First-principles data

Within PBEsol, Sr2FeO3Cl (space group P4/nmm, tetragonal) (uniaxial ε_[110] = +3%, ε⊥ = 0) is found to have a largest local spin magnetic moment μ_spin of 3.518 μ_B, an energy relative to the unstrained structure of 7.069 meV atom⁻¹ and an axial stress under uniaxial loading (tensile positive) of 5.141 GPa. Experimentally, Sr2FeO3Cl (P4/nmm) has an ordered moment of 3.93 μB (for Fe, at 4 K, by neutron diffraction, on a powder).
La12Co6Pb (space group Im-3, cubic) was studied in PBE, where its largest local spin magnetic moment μ_spin equals 0.000 μ_B.